Calculated properties

When VW3S3Se5 in P3m1 is calculated with HSE06+D3(BJ), the net magnetic moment μ is 0.08 Bohr magnetons per atom.
We ran LDA on Ru2VO6 in P-421m (remark: doubtful: it includes the strain energy of another functional's geometry) and found that its total energy with respect to the P42/mnm-ordered phase is -28.11 meV atom⁻¹.
When Ag3Pd5 in C2/m (46% unlike-species pairs, C2/m ordering) is calculated with r2SCAN, the mean atomic volume is 15.7 Å^3/atom.
We ran MS1 on Ba2Sr2PbGeS8 in Pm and found that its calculated band gap Eg is 1.86 eV.
We ran r2SCAN on Sb3Se4 in P63/m and found that its formation energy is -0.07 eV per atom.
We ran r²SCAN+rVV10 on 1T-HfSe2 in P-3m1 (+4.5% uniaxial strain along [1-100], other dimensions held) and found that its electron band mass is 0.51 mₑ.
We ran LDA on ordered Ta0.25Nb0.75Fe2 in R3m (ferromagnetically ordered) (remark: doubtful: it includes the strain energy of another functional's geometry) and found that its formation energy is -0.14 eV per atom.
When HfZrNbN3 in P3m1 (at the lattice parameters of HfTiNbN3) is calculated with WC, the average DOS within approximately ±0.2 eV of the Fermi level is 0.315 states/eV per atom.
We ran HSE06 on Cu2NbVO6 in R3 (-4.5% uniaxial strain along [0001], other dimensions held) and found that its calculated band gap Eg is 1.82 eV.
When ZnS in P63/mmc is calculated with r2SCAN, the crystal density is 3.442 g/cm³, the mean nearest-neighbour distance is 2.240 Å, the lattice constant a is 3.864 Å, the c-axis lattice parameter is 21.81 Å and the average Zn-site bond length (first coordination sphere) is 2.388 Å. In experiments on ZnS (wurtzite, P63mc), the density is 4.0859 g/cm³ (298 K, X-ray diffraction).
When Ag5SbSe4 in C2/m (at the lattice parameters of Ag5SbTe4) is calculated with r2SCAN, the mean nearest-neighbour distance is 2.677 Å and the avg. NN distance at the Se site (6 neighbors) is 2.951 Å.
We ran TASK on pseudobrookite MgTi2O5 (-1.6% (010) biaxial strain) and found that its calculated band gap Eg is 3.66 eV. As measured, unstrained MgTi2O5 (pseudobrookite, Cmcm) has a band gap of 3.4 eV.
We ran PBEsol on 2H-AlP (-0.75% (0001) biaxial strain) and found that its calculated lowest direct band-gap energy E_dir is 2.435 eV. In the lab, unstrained AlP (F-43m) shows a smallest direct gap of 3.62 eV (experimental value from Madelung's handbook).
We ran HSE12s on Ta4BC in P4/mbm and found that its average DOS within approximately ±0.4 eV of the Fermi level is 0.377 states/eV per atom.
When CsAu2P in I41/amd is calculated with HSE06, the calculated band gap Eg is 1.64 eV.
We ran TM on La2ZnPtO6 in R-3 and found that its electron band mass is 1.30 mₑ.
We ran GW (G₀W₀@r²SCAN) on Be2Zn5S7 in R3m (+2% (0001) biaxial strain) and found that its calculated band gap Eg is 3.94 eV.
We ran PBEsol on Ni2AgRu4 in Imm2 and found that its average DOS within approximately ±0.2 eV of the Fermi level is 0.994 states/eV per atom.
We ran PET-OMat-S (machine-learned potential) on Ce2PdPt5Al4 in Cmmm and found that its bulk modulus is 131 GPa.
When Sc2Ti6N in Fm-3m (under uniaxial strain of -1.5% in the [001] direction) is calculated with revTPSS, the average DOS within approximately ±0.2 eV of the Fermi level is 1.274 states/eV per atom.
When Pd9Ni2Se in P4/mmm is calculated with r2SCAN (remark: doubtful), the net magnetic moment μ is 0.40 Bohr magnetons per atom.
We ran PBEsol on ZrNbCoSi2 in I-4m2 and found that its transverse sound velocity vt of the polycrystalline aggregate is 2.902 km/s and its θD^el is 389.5 K.
We ran LDA on C4H9NO4Se in Pc (at 1.5 GPa) and found that its harmonic average of the effective mass of holes over crystal directions is 1.806 mₑ.
We ran HSE06 on α-Fe2O3 (external pressure of 5 GPa) (remark: doubtful: the result may owe much to the strain of another method's geometry) and found that its highest spin magnetic moment among all atomic sites is 1.000 μ_B. When Fe2O3 (α, corundum, R-3c) at ambient pressure is measured, the ordered moment is 5 μB (for Fe, approximate, neutron diffraction).
We ran r2SCAN on Al3As2Sb in Immm and found that its average DOS within approximately ±0.2 eV of the Fermi level is 0.290 states/eV per atom.
We ran vdW-DF3-opt1 on Mo2Co2Al in Immm (at the lattice parameters of Ti2Co2Al) and found that its calculated band gap Eg is 0.00 eV.
We ran PBEsol on MgHg2Be2Se5 in I-4m2 and found that its formation energy is -0.56 eV per atom.
We ran r²SCAN+D4 on C14H8S2 in P21/c (at the lattice parameters of C14H8Se2) and found that its harmonic average of the effective mass of holes over crystal directions is 4.595 mₑ.
We ran HSE06 on LaYO3 in R-3 (external pressure of 3 GPa) and found that its calculated lowest direct band-gap energy E_dir is 5.973 eV.
We ran HSE06 on CsCl-type PdIn (-1.5% (111) biaxial strain) and found that its mean atomic volume is 17.3 Å^3/atom.
We ran r2SCAN on IrWO4 in I41md (under uniaxial strain of -1.6% in the [100] direction) and found that its mean atomic volume is 11.1 Å^3/atom.
When AgAlS2 in P3m1 is calculated with PET-OMat-S (machine-learned potential), the bulk modulus is 76 GPa.